First-principles data

PbBeS2 (space group P-6m2) was studied in HSE06 hybrid DFT, where its computed band gap equals 1.7 eV.

Within HSEsol, Pb2Cd2SnTe5 (space group R3m) (remark: doubtful: so small a gap may close between the k-points) is found to have a computed band gap of 0.1 eV.

monoclinic Al$_2$GaInO$_6$ (space group #8) was studied in DFT (PBE), where its computed band gap equals 2.3 eV.

h-BN (space group P63/mmc) (started as P63/mmc) was studied in GW (G0W0@PBEsol), where its computed band gap equals 5.1 eV. Experiment gives it a band gap of 6.4 eV (hexagonal, approximate).

rhombohedral NbTaLi$_2$O$_6$ (space group #146) (under biaxial strain of -1% in the (0001) plane) was studied in HSE06@PBE, where its computed band gap equals 5.5 eV.

monoclinic GeHf$_5$N$_8$ (space group #6) was studied in DFT (PBE), where its computed band gap equals 1.4 eV.

A 2D slab of MoO$_2$Br$_2$ (biaxially strained in plane by +0.5%) was studied in HSE06@PBE, where its computed band gap equals 2.8 eV.

Within PBE+D3(BJ), tetragonal WVN$_2$Se$_2$ (space group #123) is found to have a computed band gap of 0.0 eV.

Within DFT (PBEsol), trigonal ScLaO$_3$ (space group #156) is found to have a computed band gap of 3.4 eV. Experiment gives ScLaO3 (Pnma) a band gap of 6.0 eV (onset of optical conductivity).

Within rev-vdW-DF2, hexagonal AlBNAs (space group #187) is found to have a computed band gap of 0.2 eV.

In<sub>2</sub>GaAlAs<sub>4</sub> (space group P-42m, tetragonal) (at the lattice parameters of In<sub>2</sub>GaAlSb<sub>4</sub>) was studied in PW91, where its computed band gap equals 0.0 eV.

Within r2SCAN+rVV10, monoclinic Al$_9$Co$_2$ (space group #14) is found to have a computed band gap of 0.0 eV.

Within DFT-LDA, ScGe2GaTe5 (space group P3m1) is found to have a computed band gap of 0.0 eV.

Within HSE06 hybrid DFT, tetragonal Ga$_3$B$_2$N$_5$ (space group #119) is found to have a computed band gap of 4.3 eV.

Within HSE06@PBE, trigonal ordered MoS$_{1.25}$Se$_{0.75}$ (space group #156) is found to have a computed band gap of 1.1 eV.

Within DFT (PBEsol), SrBaTi2O6 (space group P4/mmm) (+1% biaxial strain in the (001) plane) is found to have a computed band gap of 1.8 eV. When SrBaTi2O6 (alloy, Pm-3m) is measured, the band gap is 3.46 eV (film, optical absorption edge).